Task: estimate the DFT (PBE) result for OsRhAl₂ [Fm-3m].
Answer: volume 14 Å³ per atom

Q: What does DFT (PBEsol) give for GeSb₂Se₄ [R-3m] (+3.38% shear, axes [11-20] and [0001]) (remark: doubtful)?
A: The density of states within about 0.2 eV of the Fermi level is 0.354 states/eV per atom.

Task: estimate the DFT (PBEsol) result for Ni₅CuAl₆ [Cmmm].
Answer: lattice constant a 4.058 Å, lattice constant b 12.18 Å, lattice constant c 5.781 Å, density 6.033 g/cm³, mean distance to the nearest neighbour 2.475 Å and shortest distance from Cu to its first shell of neighbours 2.505 Å

Q: What does DFT (PBEsol) give for wurtzite aluminium antimonide (-4.5% isotropic strain within the (0001) plane) (remark: without LO-TO splitting)?
A: The highest zone-center phonon frequency is 340 cm⁻¹.
Experimentally, unstrained AlSb (F-43m) has a highest zone-centre phonon of 319 cm⁻¹ (infrared reststrahlen reflectivity).

Task: estimate the DFT (PBEsol) result for ordered Mg₀.₂₅Zn₀.₇₅O [P3m1] (+1% isotropic strain within the (0001) plane) (remark: without LO-TO splitting).
Answer: highest zone-center phonon frequency 576 cm⁻¹

Q: What does GFN1-xTB (tight binding) give for ordered W₀.₅Mo₀.₅Se₂ [P-6m2]?
A: The volume is 19 Å³ per atom.

Task: estimate the SevenNet-l3i5 (machine-learned potential) result for ordered Mg₀.₅Cd₀.₅F₂ [Cmmm].
Answer: formation energy -2.9 eV per atom

Q: What does GLLB-SC give for ordered MoTe₀.₇₅S₁.₂₅ [Cm] (ε_biax = -1.5% in the (100) plane, all other strains zero)?
A: The calculated smallest direct gap is 1.072 eV.

Q: What does EAM (force field) give for NiAl₆ [R-3m] (-3.6% isotropic strain within the (0001) plane)?
A: The energy relative to the unstrained cell is 22.01 meV/atom and the mean in-plane stress, positive in tension is -7.387 GPa.

Task: estimate the DFT (PBEsol) result for TaVS₅ [Pm] (P = 1.5 GPa).
Answer: density of states within about 0.2 eV of the Fermi level 0.466 states/eV per atom

Task: estimate the DFT (PBEsol) result for Ta3NbC4 [Pm-3m] (remark: without LO-TO splitting).
Answer: highest zone-center phonon frequency 617 cm⁻¹

Task: estimate the PET-OMat-S+D3(BJ) (machine-learned potential) result for calcium boride [Pm-3m] (+1.6% isotropic strain within the (110) plane).
Answer: energy relative to the unstrained cell 4.383 meV/atom and mean in-plane stress, positive in tension 4.218 GPa

Task: estimate the r2SCAN+D3(BJ) result for In2B2N3P [P3m1].
Answer: density of states within about 0.2 eV of the Fermi level 0.244 states/eV per atom

Task: estimate the r2SCAN+rVV10 result for ThB12 [Fm-3m] (at 2.5 GPa).
Answer: density of states within about 0.4 eV of the Fermi level 0.121 states/eV per atom

Task: estimate the DFT (PBEsol) result for a free-standing 2D crystal of Sb₂SeTe₂ (strained +3% along both in-plane axes).
Answer: energy relative to the unstrained cell 12.95 meV/atom and mean in-plane stress, positive in tension 2.220 N/m

Q: What does DFT (PBE) give for Ir₃CuAl₁₂ [Pmm2]?
A: The volume is 16 Å³ per atom.